MoFe2GaN (space group P4/mmm) by r2SCAN+rVV10 (remark: doubtful: it includes the strain energy of another functional's geometry) -> heat of formation -0.2 eV/atom
As2Br3SbSr6 (space group C2/m) by optB88-vdW -> heat of formation -1.7 eV/atom
C2ScSe2Y3 (space group P3m1) by DFT-LDA (remark: doubtful: it includes the strain energy of another functional's geometry) -> heat of formation -1.2 eV/atom
GePdTa (space group P63mc) by HSE (remark: doubtful: it includes the strain energy of another functional's geometry) -> heat of formation -0.4 eV/atom
B2CCu2La (space group I4/mmm) by MS-PBEl -> heat of formation -0.2 eV/atom
Ga5Hf2Zn (space group Cmmm) by r²SCAN -> heat of formation -0.3 eV/atom
Cd3Se7Zn4 (space group R3) by HSE -> heat of formation -0.8 eV/atom
Cl5Fr2OW (space group I4mm) by HSE -> heat of formation -1.6 eV/atom
Ag2HgSiS4 (space group I-42m) by MS1 -> heat of formation -0.3 eV/atom
Au2BaTe2 (space group I4/mmm) by PET-OMat-S+D3(BJ) (machine-learned potential) -> heat of formation -0.6 eV/atom
Ba2IP (space group R3m) by PET-OMAD-S (machine-learned potential) -> heat of formation -1.5 eV/atom
NiRu5Ti (space group P4/mmm) by AM05 (remark: doubtful: it includes the strain energy of another functional's geometry) -> heat of formation 0.3 eV/atom
magnesium molybdate (space group C2/c) by HSE -> heat of formation -2.2 eV/atom; vs observed: MgMoO4 (C2/m): formation enthalpy = -1400 kJ/mol (298 K, Kubaschewski's thermochemical tables)
germanium(IV) sulfide (space group I-42d) by HSE (remark: doubtful: it includes the strain energy of another functional's geometry) -> heat of formation -0.4 eV/atom; vs observed: GeS2 (P21/c): formation enthalpy = -125 kJ/mol, or -0.431 eV per atom (at 298 K, by fluorine bomb calorimetry)
CLaSnTi2 (space group P4/mmm) by GGA-PBEsol -> heat of formation -0.3 eV/atom
Fr2H3Na (space group I4/mmm) by GGA-PBEsol -> heat of formation -0.1 eV/atom